Simulation summary

With DFT (PBEsol), we obtain for indium nitride (InN) (+1.2% biaxial strain in the (0001) plane) an out-of-plane strain ε_⊥ for the (0001) orientation of -0.981 %.
Calculations on sodium lithium selenide (NaLi7Se4) [P-43m] with GW (G₀W₀@PBEsol) yield a calculated band gap of 4.41 eV.
With DFT (PBEsol), we obtain for B2 cobalt aluminide a bulk modulus B of 194 GPa. In experiments on CoAl (Pm-3m), the bulk modulus is 162 GPa.
Calculations on intermetallic NbGa3 [I4/mmm] with PET-OMAD-S (machine-learned potential) yield a volume per atom of 15.5 Å3/atom. In the lab, it shows a volume of 15.69 Å³/atom (diffraction).
With DFT (PBE), we obtain for antifluorite dicalcium silicide a calculated lowest direct bandgap of 0.628 eV. When Ca2Si (Pnma) is measured, the band gap is 0.9 eV (298 K).
With DFT (PBEsol), we obtain for OsO2 [P42/mnm] (remark: doubtful) a density of states within about 0.2 eV of the Fermi energy of 0.471 states/eV per atom.
With DFT (PBEsol), we obtain for NaAu [Fd-3m] a mass density of 9.440 g/cm^3, a mean nearest-neighbour (NN) spacing of 2.929 Å, a lattice parameter a of 6.764 Å and an avg. NN distance at the Au site (8 neighbors) of 2.929 Å.
With DFT (PBEsol), we obtain for vacancy-ordered double perovskite cesium hexachloroplumbate(IV) [Fm-3m] a volume per atom of 31.4 Å3/atom. In experiments on it, the volume is 31.57 Å³/atom (diffraction).
With DFT (PBEsol), we obtain for yttrium cobalt boride (YCo3B2) [P6/mmm] a calculated band gap of 0.00 eV. In the lab, it shows a band gap of 0 eV (a metal, no gap).
Calculations on HfSiC2 [P3m1] with DFT (PBE) yield a Θ_D (elastic) of 421.8 K.
Calculations on SiSn [P-6m2] (-2.4% biaxial strain in the (0001) plane, other dimensions held) with PBE0 yield a calculated lowest direct bandgap of 1.728 eV.
Calculations on shandite-type Ni3Sn2S2 [R-3m] (+2.4% uniaxial strain along [0001], other dimensions held) with DFT (PBEsol) yield a mean nearest-neighbour (NN) spacing of 2.328 Å, a shortest Sn nearest-neighbour distance of 2.712 Å and a d_max from Sn to its first coordination shell of 2.941 Å.
Calculations on zinc-blende CdTe [F-43m] (at 4 GPa) with DFT (PBEsol) yield an electron effective mass of 0.07 m0. When CdTe (zincblende, F-43m) at ambient pressure is measured, the electron mass is 0.11 m_e (300 K).
With DFT (PBEsol), we obtain for FeSi-type TcSi a volume per atom of 13.2 Å3/atom.
Calculations on intermetallic Co2IrAl3 [P-3m1] with DFT-LDA (remark: doubtful) yield a density of states within about 0.4 eV of the Fermi energy of 0.368 states/eV per atom.
Calculations on Sn2SbAs [P4/mmm] with DFT (PBEsol) yield a mass density of 6.962 g/cm^3, a mean nearest-neighbour (NN) spacing of 2.954 Å, an As–neighbour distance averaged over the 6 closest atoms of 2.958 Å and a Sb–neighbour distance averaged over the 6 closest atoms of 2.958 Å.
With r2SCAN meta-GGA, we obtain for body-centered cubic rubidium (at 6 GPa) an electrical resistivity at 300 K of 16.5 μΩ-cm. In the lab, Rb (bcc, Im-3m) at ambient pressure shows a resistivity of 13.1 μΩ cm (298 K).
Calculations on LiPt2 [Fd-3m] with DFT (PBEsol) (remark: doubtful) yield a density of states within about 0.2 eV of the Fermi energy of 0.384 states/eV per atom.
With r2SCAN meta-GGA, we obtain for intermetallic NbTaMo2 [Fm-3m] (remark: without LO-TO splitting) a highest Γ-point phonon frequency of 248 cm⁻¹.
Calculations on CdHg3S4 [Cm] with DFT (PBE) yield a volume per atom of 26.9 Å3/atom.
With WC, we obtain for 1T-palladium ditelluride (-1.5% uniaxial strain along [11-20]) a calculated band gap of 0.00 eV. In experiments on unstrained PdTe2 (P-3m1), the band gap is 0 eV (a metal, no gap).
With PET-OMAD-S (machine-learned potential), we obtain for BeZnSeTe [R3m] an isotropic shear modulus μ (Hill approximation) of 32.84 GPa, an isotropic Young's modulus in the Voigt–Reuss–Hill (VRH) scheme of 83.23 GPa, a stiffness matrix element C11 of 109.8 GPa, a stiffness matrix element C12 of 36.64 GPa, a stiffness matrix element C13 of 30.81 GPa and a stiffness matrix element C33 of 120.0 GPa.
With PET-MAD-S 1.6 (machine-learned potential), we obtain for 3C-silicon carbide (+1% biaxial strain in the (001) plane, other dimensions held) an E(ε) − E(0) of 3.090 meV per atom and a ⟨σ_∥⟩ (tension positive) of 4.679 GPa.
Calculations on BaScGeH [P-6m2] with PET-MAD-S 1.6 (machine-learned potential) yield a formation energy of -0.70 eV/atom.
Calculations on gallium aluminum nitride (GaAl3N4) [P-4m2] (+1% uniaxial strain along [001]) with DFT (PBEsol) yield a bulk modulus B of 196 GPa.
Calculations on Ge5Si [P3m1] (+1.5% biaxial strain in the (11-20) plane) with DFT (PBEsol) (remark: without LO-TO splitting) yield a highest Γ-point phonon frequency of 380 cm⁻¹.
Calculations on LiBSiO4 [I-4] (+0.8% biaxial strain in the (001) plane) with DFT (PBEsol) yield a wavenumber of the lowest-lying optical phonon at the Brillouin zone centre (negative if imaginary) of 257.1 cm⁻¹, an average κ_L at room temperature of 22.42 W/mK, a lattice thermal conductivity perpendicular to the c axis at room temperature of 23.33 W/mK, a phonon thermal conductivity along the c-axis at room temperature of 20.61 W/mK and a lattice thermal conductivity (κ_xx + κ_yy + κ_zz)/3 at room temperature with one isotope per element of 22.84 W/mK.
Calculations on zircon-type yttrium orthovanadate with DFT (PBEsol) yield a stiffness matrix element C44 of 45.87 GPa, a highest zone-center phonon frequency of the computed cell of 899.6 cm⁻¹, a ν_VRH of 0.337, an isotropic aggregate V_P of 6.925 km/s, a transverse acoustic velocity v_T in polycrystalline form of 3.438 km/s and a Θ_D (elastic) of 486.6 K. When it is measured, the C44 is 48.2 GPa (zircon, 300 K, ultrasonic). When YVO4 (I41/amd) is measured, the Poisson's ratio is 0.33 (single crystal, Nd-doped).
Calculations on cubic cesium calcium bromide with DFT (PBEsol) (remark: doubtful) yield a m_h* (harmonic average over directions) of 1.277 m0.
With PET-MAD-S 1.6 (machine-learned potential), we obtain for ScYGaN3 [P3m1] an isotropic shear modulus μ (Hill approximation) of 83.84 GPa, an isotropic Young's modulus in the Voigt–Reuss–Hill (VRH) scheme of 218.8 GPa, a stiffness matrix element C11 of 345.3 GPa, a stiffness matrix element C12 of 135.1 GPa, a stiffness matrix element C13 of 87.06 GPa and a stiffness matrix element C33 of 376.1 GPa.
Calculations on defect chalcopyrite HgAl2S4 with DFT (PBEsol) yield a volume per atom of 22.1 Å3/atom. When it is measured, the volume is 22.07 Å³/atom (diffraction).
Calculations on B2 CaCd [Pm-3m] with DFT (PBE) yield a Θ_D (elastic) of 222.5 K.